Calculated properties

GaKPo2 in I4/mcm, No. 140, (1 0 1) slab, 5.5 Å thick film by HSE06 -> electron affinity χ 2.56 eV
Ca2Ni2Zn in Immm, No. 71 by PET-OMat-S (machine-learned potential) -> polycrystalline shear modulus in the Voigt-Reuss-Hill approximation 29.68 GPa, Hill Young's modulus EH 76.58 GPa, Poisson's ratio from the Hill-averaged bulk and shear moduli 0.290, vL (polycrystal) 4.701 km/s, transverse sound velocity vt of the polycrystalline aggregate 2.556 km/s, Debye temperature ΘD from the average sound velocity 316.9 K
thallium pentaphosphide in Pmc21, No. 26 by r²SCAN -> lattice constant a 6.512 angstrom, b lattice parameter 7.123 angstrom, unit cell dimension c 12.33 angstrom; vs lab value: a = 6.465, b = 6.925, c = 12.118 Å (diffraction, on the paper's own axes)
AgCa4CuN2 in Amm2, No. 38, (0 1 0) slab, 3.5 Å thick film by HSE06 (remark: doubtful: it includes the strain energy of another functional's geometry) -> specific surface energy 0.83 J/m2
CaIn2Ni2 in I4/mmm, No. 139, (1 0 0) slab, 8.6 Å thick film by HSE06 -> E_vac − EF 3.87 eV
Ni2Se3 in R-3c by HSE06 -> near-Fermi-level density of states (DOS, window half-width ≈ 0.4 eV) 0.433 states/eV per atom
Al4Pd3PtSr2 in P-4m2, No. 115 by r²SCAN -> calculated density 6.626 g/cc, nearest-neighbor distance averaged over all atoms 2.699 angstrom, mean interatomic distance between platinum and its 4 nearest neighbouring atoms 2.517 angstrom
SbSc5Si2 in Fmmm, No. 69, neutral V_Sc defect (4-fold site), 32-site supercell, all Δμ = 0 relative to the elemental phases by PBEsol -> defect formation enthalpy ΔHf 1.77 eV
K4O5Rh in I4, No. 79, neutral Cu_i defect, 30 atoms per supercell by HSE06 -> calculated HOMO-LUMO gap 0.809 eV, total magnetization of the cell 8 μB, largest on-site spin moment 1.307 μB
Au5Pd5Sr2 in Pmmm, No. 47, In_Au defect (12-fold site), 1 of 10 replaced by MS-B86bl -> near-Fermi-level density of states (DOS, window half-width ≈ 0.4 eV) 0.426 states/eV per atom
AsFrZn in P-6m2, No. 187 by MS0 (remark: doubtful: it includes the strain energy of another functional's geometry) -> enthalpy of formation -0.40 eV/atom
InAlSe2 in P-1 by LDA -> directional harmonic mean hole mass ⟨1/mh*⟩⁻¹ 0.318 mₑ
Ti2Nb in I4/mmm by r2SCAN+SOC -> calculated band gap Eg 0.00 eV; vs lab value: Ti2Nb (phase not stated): band gap 0 eV (a metal, no gap)
HfInIr in P-62m, No. 189, (10-10) slab, 8.8 Å thick film by vdW-DF3-opt1 -> near-Fermi-level density of states (DOS, window half-width ≈ 0.2 eV) 0.641 states/eV per atom
RuB2 in Pmmn, Nb substituting for Ru, 1 in 8 by r²SCAN -> substitution energy -0.31 eV
Mg2O6TiZr in P21/c, No. 14 by HSE06 -> enthalpy of formation -3.07 eV/atom
HfZrSSe3 in Cm, sheet, 1 layer by r2SCAN+D3(BJ) -> enthalpy of formation -1.56 eV/atom
RhSc2Zn in P4/mmm, No. 123, (1 1 0) slab, 6.8 Å thick film by r²SCAN -> near-Fermi-level density of states (DOS, window half-width ≈ 0.2 eV) 0.874 states/eV per atom
In3Sc3Se8Ti in R-3m, No. 166, Cd_In defect, 1 of 6 replaced by PBEsol (remark: doubtful) -> total magnetization of the cell 0.341 μB, largest on-site spin moment 0.075 μB
Cs2F4O2Te in C2/m, No. 12, (0 1 0) slab, 6.3 Å thick film by HSE12s -> calculated band gap Eg 5.61 eV
Cd3Se8Zn5 in Pmm2, No. 25, neutral H_i defect, 32 atoms per supercell by HSE06 -> calculated HOMO-LUMO gap 0.000 eV
Ir2Pt2Rh3 in C2/m, No. 12 by HSE06 -> enthalpy of formation 0.01 eV/atom
lithium tetraselenophosphate in I-42m, No. 121 by PBEsol+D3(BJ) (remark: doubtful: it relaxed to a cell whose proportions differ from the given one's by over 8%) -> onset energy of strong light absorption (abs. coeff. 10/μm) 2.699 eV, optical reflectance for 589 nm light 24.28 %, n at 589 nm 2.942, optical extinction coefficient at a wavelength of 589 nm 0.046, n at 193 nm 2.749, optical extinction coefficient at a wavelength of 193 nm 1.659
Cu2NiTi in P21/m, No. 11 by MS0 (remark: doubtful: it includes the strain energy of another functional's geometry) -> enthalpy of formation -0.17 eV/atom